Simulation summary

r²SCAN run on PbPt6Sb (space group P4/mmm, No. 123) finished: theoretical E_gap = 0.00 eV
PBEsol+SOC run on V2SeS (space group P-6m2, No. 187) finished: theoretical E_gap = 0.00 eV
HSE06@PBE run on SnZnO3 (space group C2/m, No. 12) finished: theoretical E_gap = 3.21 eV [measured: SnZnO3 (R-3): band gap 3.7 eV (powder, optical absorption)]
LDA run on Mo6NiTe8 (space group R-3) finished: theoretical E_gap = 0.00 eV
HSE06 run on NbTe (space group P-3m1, No. 164) finished: theoretical E_gap = 0.00 eV
SCAN run on IrCu2 (space group P-3m1), -1.5% biaxial strain in the (0001) plane finished: theoretical E_gap = 0.00 eV
GW (G0W0 from LDA) run on Mg2Br3I (space group P3m1, No. 156) finished: theoretical E_gap = 4.71 eV
PBE run on HfAl2SrO6 (space group R32, No. 155), cell parameters taken from BaAl2HfO6 finished: theoretical E_gap = 3.42 eV
PBEsol run on Zn5Mg3O8 (space group Pm, No. 6) finished: theoretical E_gap = 1.42 eV
optB88-vdW run on MnLa2SiO6 (space group P4/mmm, No. 123) finished: theoretical E_gap = 0.00 eV
PBEsol run on Na6CS (space group Pmmm, No. 47), at p = 1.5 GPa finished: theoretical E_gap = 0.00 eV
PBEsol run on PbLi8O6 (space group R-3, No. 148), at p = 2.5 GPa finished: theoretical E_gap = 2.68 eV
HSE06@PBE run on Zn5HgTe6 (space group Cm, No. 8), under biaxial strain of -2% in the (100) plane finished: theoretical E_gap = 1.68 eV
WC run on InScN2 (space group P4/mmm, No. 123), under uniaxial strain of +1.5% in the [001] direction finished: theoretical E_gap = 0.52 eV
HSE06 run on TaPb2ScO6 (space group Amm2, No. 38), under biaxial strain of +2.4% in the (010) plane finished: theoretical E_gap = 3.95 eV
HSE06@PBE run on ReNbS4, nanosheet, under an in-plane biaxial strain of +2.4% finished: theoretical E_gap = 1.41 eV
r²SCAN run on Bi2PCl2I, nanosheet finished: theoretical E_gap = 1.50 eV
HSE06@PBE run on Ag3RbO2 (space group P-3m1, No. 164) finished: theoretical E_gap = 2.42 eV
SCAN run on CsScF4 (space group I-4m2), on the lattice of CsGaF4 finished: theoretical E_gap = 7.45 eV
MS2 run on Ti3Hf5N8 (space group C2/m, No. 12), under +5.4% shear between [010] and [001] finished: theoretical E_gap = 0.00 eV
PBE run on Mo3LiO4 (space group Cmmm, No. 65), at p = 20 GPa finished: theoretical E_gap = 0.00 eV
PBE0 run on Ga2InYO6 (space group P-3m1, No. 164) finished: theoretical E_gap = 4.29 eV
r²SCAN run on Fe3AlSi (space group Pm-3m) finished: theoretical E_gap = 0.00 eV
HSE06 run on SnGeSe2 (space group Pmn21), -1.5% biaxial strain in the (010) plane finished: theoretical E_gap = 0.47 eV